We ran vdW-DF3-opt2 on YCl3 (C2/m) and found that its V/N is 29.6 Å³/atom. Measurements on YCl3 (C2/m) find a volume of 31.05 Å³/atom (diffraction). We ran PBE+D3 on Li2TiGeO5 (P4/nmm) and found that its computed VBM–CBM gap is 3.63 eV.